Simulation summary

DFT (PBEsol) gives tetragonal YFe2Sn2 (space group No. 139) (on the lattice of YPd2Sn2) a net magnetization of 0.92 μB per atom.
LAK predicts that monoclinic B3AlN2As2 (space group No. 6) has a hole effective mass (harmonic mean over directions) of 0.303 m0.
r2SCAN+D4 predicts that tetradymite-type Sb2SeTe2 (space group No. 166) (remark: doubtful: the gap is so narrow that the bands may be crossed or inverted) has a theoretical energy gap of 0.13 eV. In the lab, it shows a band gap of 0.34 eV (296 K, optical transmission).
SCAN gives monoclinic WV3O8 (space group No. 10) (+2.4% shear strain between [010] and [001]) a DOS within ~0.4 eV of E_F of 0.355 states/eV per atom, an electron spin polarization in an energy window around E_F of 88.65 % and a maximum site-projected spin moment of 1.403 Bohr magnetons.
rMS-RPBEl gives monoclinic CI2OS (space group No. 14) (remark: doubtful) an average electron effective mass of 0.78 m0.
SCAN gives trigonal W2TiSiC4 (space group No. 156) a DOS within ~0.2 eV of E_F of 0.452 states/eV per atom.
rVV10 gives C4S6 (space group P21/c) (at 3 GPa) a hole effective mass (harmonic mean over directions) of 0.946 m0.
r2SCAN+rVV10 gives orthorhombic CO2 (space group No. 60) (at 1.5 GPa) (remark: doubtful) a hole effective mass (harmonic mean over directions) of 2.407 m0.
TASK gives trigonal ZnO (space group No. 156) (+3.6% biaxial strain in the (0001) plane, other dimensions held) a hole effective mass (harmonic mean over directions) of 0.733 m0. Experimentally, unstrained ZnO (wurtzite, P63mc) has a hole mass of 0.59 m_e.
HSE06+D3 gives C5H5Cl3Zr (space group P21/m) (at 1.5 GPa) a theoretical energy gap of 4.49 eV.
DFT (PBEsol) gives orthorhombic Cu2SiTe3 (space group No. 44) a cell volume per atom of 25.4 Å³/atom.
HSE06@PBE gives Ba2YNbO6 (space group Fm-3m) (+1% uniaxial strain along [111]) a theoretical energy gap of 4.87 eV. As measured, unstrained Ba2YNbO6 (Fm-3m) has a band gap of 3.8 eV (powder, diffuse reflectance).
PET-OMat-S (machine-learned potential) gives monoclinic Hf3RhCo4Ir4 (space group No. 10) a formation enthalpy of -0.54 eV/atom.
WC predicts that orthorhombic Cu6SiGe (space group No. 25) has a DOS within ~0.2 eV of E_F of 0.271 states/eV per atom.
DFT-LDA predicts that tetragonal Cu5Al2 (space group No. 139) (at 2.5 GPa) has a cell volume per atom of 11.5 Å³/atom.
r2SCAN+D3(BJ) gives NaTaI6 (space group C2/m) (-1% biaxial strain in the (010) plane) a theoretical energy gap of 1.18 eV.
DFT (PBEsol) gives tetragonal Rb2CdSiTe4 (space group No. 121) (remark: without LO-TO splitting) a top zone-centre optical mode of 340 cm⁻¹.
r2SCAN+SOC gives tetragonal SrO2 (space group No. 139) (+2% uniaxial strain along [100]) a strain-induced change in total energy of 2.436 meV/atom and a stress along the uniaxial loading direction (positive for tension) of 2.826 GPa.
DFT (PBEsol) predicts that trigonal Mn3Fe2Ni (space group No. 156) has a cell volume per atom of 10.3 Å³/atom.
PET-OMAD-S (machine-learned potential) predicts that Zn2SiO4-V (+1.5% biaxial strain in the (001) plane) has a cell volume per atom of 10.0 Å³/atom. In experiments on unstrained Zn2SiO4 (Imma), the volume is 9.90 Å³/atom (diffraction).
DFT (PBEsol) gives tetragonal HfTiO4 (space group No. 113) (-0.8% biaxial strain in the (001) plane) a lattice parameter a of 4.666 angstrom, a lattice constant c of 6.181 angstrom, a crystal density of 7.166 g/cm^3, an average nearest-neighbor distance ⟨d_NN⟩ of 1.967 angstrom, a shortest Ti–X distance (X in the first shell) of 1.944 angstrom and a distance from Ti to its farthest first-shell neighbor of 1.985 angstrom. When unstrained HfTiO4 (Pbcn) is measured, the density is 7.21 g/cm³.
r2SCAN meta-GGA predicts that tetragonal Nb2CoIrNi8 (space group No. 115) (-0.8% uniaxial strain along [100]) has a DOS within ~0.4 eV of E_F of 0.741 states/eV per atom, an electron spin polarization in an energy window around E_F of -22.71 % and a maximum site-projected spin moment of 1.820 Bohr magnetons.
PET-OMat-S (machine-learned potential) predicts that rhombohedral SrFeBi2O6 (space group No. 146) (+3% uniaxial strain along [0001]) has a strain-induced change in total energy of 3.591 meV/atom and a stress along the uniaxial loading direction (positive for tension) of 2.445 GPa.
PBEsol+SOC gives monoclinic K3CeAs2S8 (space group No. 14) (on the lattice of K3CeP2S8) a maximum site-projected spin moment of 0.744 Bohr magnetons and a largest magnitude of the atomic orbital moment μ_L of 0.701 Bohr magnetons.